Computed values

Q: What does LDA give for SrPdSb2O6 in R3?
A: The E_form is -1.63 eV atom⁻¹.

Task: estimate the WC result for lanthanum monobismuthide (LaBi) in P4/mmm, no. 123 (at 6 GPa).
Answer: electronic DOS in a window of about ±0.2 eV centered on the Fermi energy 0.475 states/eV per atom

Q: What does PBEsol give for HfCuGa₂ in Cmcm, no. 63?
A: The K0 is 132 GPa.

Q: What does HSE06 give for Be₂C₃ in Pnnm, no. 58?
A: The E_form is 0.32 eV atom⁻¹.

Q: What does HSEsol give for Nb₆WSi in Pm3̄, no. 200?
A: The electronic DOS in a window of about ±0.2 eV centered on the Fermi energy is 0.471 states/eV per atom.

Task: estimate the rev-vdW-DF2 result for WMo3S7Te in Pm.
Answer: hole eff. mass (directional harmonic avg.) 0.909 m0

Q: What does EAM (force field) give for Pd₈Al in I4/mmm, no. 139 (remark: without LO-TO splitting)?
A: The highest phonon wavenumber at q = 0 (without LO–TO splitting) is 273 cm⁻¹.

Q: What does LDA give for MgFePd₆ in P4/mmm, no. 123?
A: The magnetic moment per atom is 0.49 Bohr magnetons per atom.

Q: What does PET-OMAD-S (machine-learned potential) give for α-nickel sulphide in P6₃/mmc, no. 194 (-2.25% biaxial strain in the (0001) plane)?
A: The strain energy Es is 5.675 meV per atom and the avg. in-plane stress (+ = tension) is -4.249 GPa.

Q: What does LDA give for NiHf in Pm3̄m, no. 221 (on the lattice of NiTi)?
A: The magnetic moment per atom is 0.00 Bohr magnetons per atom.

Task: estimate the PBEsol result for ScPt2Co in P4/mmm.
Answer: volume 14.5 A^3/atom

Q: What does r2SCAN give for GaAl₄PAs₄ in Imm2, no. 44?
A: The hole eff. mass (directional harmonic avg.) is 0.282 m0, the arithmetic mean of the Voigt and Reuss shear moduli is 46.92 GPa, the Hill-averaged Young's modulus is 117.4 GPa, the Poisson's ratio (Hill) is 0.251 and the Vickers hardness HV from an empirical formula is 7.085 GPa.

Task: estimate the SCAN result for cubic perovskite strontium ferrate(IV).
Answer: volume 11.2 A^3/atom

Q: What does PBEsol give for SnGe₃O₈ in C2/m, no. 12 (+2% uniaxial strain along [100])?
A: The theoretical smallest valence-to-conduction band gap at the same k-point is 1.183 eV.

Q: What does PBEsol give for ZrPd₃Ge₄ in Pm, no. 6?
A: The volume is 17.0 A^3/atom.

Task: estimate the r2SCAN result for LiAg2TaSe4 in P-42m.
Answer: lattice parameter a 6.144 Å, lattice parameter c 6.370 Å, calculated density 4.968 g/cm^3 and average distance from each atom to its closest neighbor 2.510 Å

Task: estimate the MS-PBEl result for InAlS₃ in Pm3̄m, no. 221.
Answer: volume 20.4 A^3/atom

Q: What does LDA give for ZrNi₂As₂ in I4/mmm, no. 139?
A: The E_form is -0.55 eV atom⁻¹.

Task: estimate the rigid-ion Morse (force field) result for Ca₂Ge₃O₈ in C2/m, no. 12.
Answer: volume 11.8 A^3/atom

Q: What does HSE06 give for Sr₃Ta₂O₃S₄ in P6₃, no. 173?
A: The theoretical band gap Eg is 0.00 eV.

Q: What does r2SCAN+rVV10 give for carbon dioxide-III in Cmce, no. 64 (at 4 GPa)?
A: The hole eff. mass (directional harmonic avg.) is 2.069 m0.

Q: What does RPA@PBEsol give for FeMn in Pm3̄m, no. 221 (remark: doubtful: it includes the strain energy of another functional's geometry)?
A: The total energy with respect to the Pmma structure is 24.61 meV per atom.

Q: What does PBEsol give for Eu₃ScPt₄ in P4/mmm, no. 123?
A: The C13 is 78.51 GPa, the C33 is 149.8 GPa, the C44 is 35.07 GPa, the maximum spin magnetic moment on a single atom is 6.676 μB, the Poisson's ratio (Hill) is 0.350 and the longitudinal sound speed in the polycrystalline material is 3.325 km/s.

Measurements on AmO2 (Fm-3m) find a volume of 12.95 Å³/atom (diffraction).
Q: What does r2SCAN-L give for AmO2 in P42/mnm?
A: The volume is 15.0 A^3/atom.

Q: What does rigid-ion Morse (force field) give for Mg₈TiSi₃O₁₆ in Pm, no. 6?
A: The volume is 10.8 A^3/atom.

Task: estimate the EAM (force field) result for CuAg in P21/m (remark: doubtful).
Answer: lowest Γ-point phonon frequency excluding acoustic modes (imaginary reported as negative) 78.31 cm⁻¹

Task: estimate the PBEsol+DMFT result for ZrIrNiSn in R3m (+2.4% uniaxial strain along [11-20]).
Answer: largest lasting magnetic moment of any d shell in the paramagnetic regime 0.195 μB, largest instantaneous d-shell magnetic moment 0.974 μB and quasiparticle mass enhancement 1.326

Task: estimate the MACE-MPA-0 (machine-learned potential) result for Ag₁₂Al₅Zn in P6̄2m, no. 189.
Answer: C44 28.02 GPa, Poisson's ratio (Hill) 0.337, longitudinal sound speed in the polycrystalline material 3.989 km/s, speed of sound (shear waves, polycrystal) 1.980 km/s and elastic Debye temperature θD 258.2 K

Q: What does PBEsol+DMFT give for Nb₂CSe₂ in R3̄m, no. 166 (-2% biaxial strain in the (0001) plane)?
A: The largest lasting magnetic moment of any d shell in the paramagnetic regime is 0.000 μB, the largest instantaneous d-shell magnetic moment is 1.669 μB and the quasiparticle mass enhancement is 1.053.

Q: What does AM05 give for ZnGaSiN₃ in Cc, no. 9 (remark: doubtful: it includes the strain energy of another functional's geometry)?
A: The E_form is -0.86 eV atom⁻¹.

Task: estimate the revTPSS result for gamma-Si3N4 in Fd-3m (+3% biaxial strain in the (111) plane).
Answer: optical transition energy (median) 9.573 eV, strain energy Es 35.54 meV per atom and avg. in-plane stress (+ = tension) 21.59 GPa

Task: estimate the MACE-MPA-0 (machine-learned potential) result for CuCr₅Se₈ in F4̄3m, no. 216.
Answer: E_form -0.47 eV atom⁻¹